hexagonal boron nitride, at 1 gigapascals | GW (G0W0@LDA) | calculated smallest direct gap 4.839 eV [measured: BN (hexagonal (layered), P63/mmc): smallest direct gap 6.42 eV (film, 300 K, photocurrent excitation spectroscopy)]
zirconium diselenide in P-3m1 | HSE06 hybrid DFT (remark: doubtful: the step to a band edge, which was taken from another method's bands, may not hold here) | calculated smallest direct gap 1.663 eV [measured: smallest direct gap 1.61 eV]
AlGaN₂ in P3m1, +2% strain along the [0001] axis, no transverse cell relaxation | HSE06@PBE | calculated smallest direct gap 3.825 eV
K2Ag2SeTe in P4mm, +1.6% uniaxial strain along [001] | HSE06@PBE | calculated smallest direct gap 1.386 eV
WCrO4 in P-421m, +3% biaxial strain in the (110) plane | DFT (PBE) (remark: doubtful: the gap is so narrow that the bands may be crossed or inverted) | calculated smallest direct gap 0.073 eV
4H-germanium | PBE0 | calculated smallest direct gap 1.210 eV
gallium arsenide, with the lattice vectors of GaP | TPSS | calculated smallest direct gap 1.389 eV [measured: unstrained GaAs (F-43m): band gap 1.43 eV (bulk)]
antifluorite lithium selenide in Fm-3m | DFT (PBE) | calculated smallest direct gap 3.506 eV
4H-silicon carbide in P6₃mc, (0001) in-plane biaxial strain of +1.5% | HSE06@PBE | calculated smallest direct gap 4.393 eV [measured: unstrained SiC (cubic, F-43m): smallest direct gap 6.0 eV (300 K)]
aluminum nitride, +2% strain along the [0001] axis, no transverse cell relaxation | GW (G0W0@PBEsol) | calculated smallest direct gap 5.639 eV [measured: unstrained AlN (P63mc): band gap 6.1 eV (direct)]
AlBN₂ in Cm, (100) in-plane biaxial strain of -0.8% | HSE06@PBE | calculated smallest direct gap 4.988 eV
NbBiBr₈ in C2/m | HSE06@PBE | calculated smallest direct gap 1.443 eV
Sb3AsS3 in R3m | revPBE | calculated smallest direct gap 1.855 eV
Ti₃ZrO₈ in C222, +1.2% [100]/[010] shear strain | DFT (PBE) (remark: doubtful: the cells may differ in a second way, such as a distortion that only some of them made, so their differences needn't come from the stated change) | calculated smallest direct gap 2.297 eV
SnTi₂Sr₃O₉ in P4/mmm, -2.4% strain applied along the [001] axis | PBE0 | calculated smallest direct gap 4.455 eV
SnSb₂S₂Te₂, freestanding sheet, +1% equibiaxial in-plane strain | DFT (PBEsol) | calculated smallest direct gap 0.473 eV
rock-salt SrSe in Fm-3m | PBEsol+D3(BJ) | calculated smallest direct gap 2.572 eV [measured: smallest direct gap 4.47 eV (NaCl structure, 2 K, at X)]
Zr₂HfGeO₈ in C222 | mBJ | calculated smallest direct gap 4.680 eV
Li₃Na₃Sb₂ in P3m1 | RPBE | calculated smallest direct gap 0.853 eV
CdMgF₄ in Cmmm | HSE06@PBE | calculated smallest direct gap 6.521 eV
Cd2AsBr in P3m1 | PBEsol0 | calculated smallest direct gap 0.672 eV
AlInO₂ in I4mm, at 8 gigapascals | DFT-LDA | calculated smallest direct gap 2.906 eV
In₄S₃Se₃ in P2/m | PBE0@PBE (remark: doubtful: the step to a band edge, which was taken from another method's bands, may not hold here) | calculated smallest direct gap 1.557 eV
Ba₃BPO₃ in P6₃/mmc | HSE06 hybrid DFT | calculated smallest direct gap 2.540 eV